Simulation summary

ordered MoS₁.₅Se₀.₅ (Pmn2₁, #31), neutral S monovacancy (V_S) (site 2 of 3), cell size N_atoms = 24 by DFT (PBEsol) -> calculated width of the largest electronic gap close to EF 0.230 eV, calculated E_gap (HOMO-LUMO) 0.230 eV [experiment: MoS1.5Se0.5 (alloy, P63/mmc): optical gap = 1.79 eV (1 layer, photoluminescence)]
CeNi2B2C (I4/mmm), (100) surface, 3.6 Å film by r2SCAN meta-GGA (remark: doubtful: it includes the strain energy of another functional's geometry) -> surface energy per unit area 2.15 J m⁻²
ordered In₁.₅Al₀.₅O₃ (R3, #146), neutral Cu in an interstitial position (Cuᵢ), 40-atom cell, chemical potentials of the pure elements by PET-OMat-S (machine-learned potential) -> formation energy E_f 3.36 eV
HfSnS4 (Imma) by HSE06 hybrid DFT -> calculated width of the largest electronic gap close to EF 1.256 eV, calculated E_gap (HOMO-LUMO) 1.256 eV
LaOH (P4/nmm) by SevenNet-l3i5 (machine-learned potential) -> ΔHf -2.22 eV per atom
GeSi₂C₂Sn (I4̄m2, #119), Bi on the Ge site (Bi_Ge), site fraction 1/5 by DFT (PBEsol) -> electronic DOS in a window of about ±0.4 eV centered on the Fermi energy 0.174 states/eV per atom
Ge₂Hf₃SiN₈ (Pm, #6) by DFT (PBEsol) -> volumetric mass density 6.880 g/cm3, mean nearest-neighbour distance 1.879 Å, cell parameter a 8.242 Å, b-axis lattice constant 3.224 Å, lattice constant c 8.298 Å, β (conventional cell) 116.0 deg
ordered TaAs₀.₅P₀.₅ (P6̄m2, #187) by DFT (PBE) -> electronic DOS in a window of about ±0.4 eV centered on the Fermi energy 0.176 states/eV per atom
Na2ClF (P4/mmm) by DFT (PBEsol) -> calculated Eg 5.17 eV
Mg4ZnS5 (C2/m), (100) surface, 15.9 Å film by HSE06@PBE -> calculated min. direct gap 2.343 eV
SnPtSSe₃ (Pm, #6), nanosheet, layer count 4 by r2SCAN+rVV10 (remark: doubtful) -> EA 4.65 eV
InScAl₂O₆ (R3, #146) by DFT (PBEsol) -> ΔHf -2.86 eV per atom
NiCuSe₂S₂ (P2/m, #10) by DFT (PBEsol) -> bulk modulus K 98 GPa
(112̄0) BAlAsSb surface (R3m, #160), 3.8 Å thick film by RPBE (remark: doubtful: it includes the strain energy of another functional's geometry) -> surface energy per unit area 0.47 J m⁻²
Mg₃NiO₄ (Pm3̄m, #221) by r2SCAN meta-GGA (remark: not the ground state; doubtful) -> highest spin magnetic moment among all atomic sites 1.708 μ_B
Ir11Ni (P-6m2) by WC -> electronic DOS in a window of about ±0.4 eV centered on the Fermi energy 1.295 states/eV per atom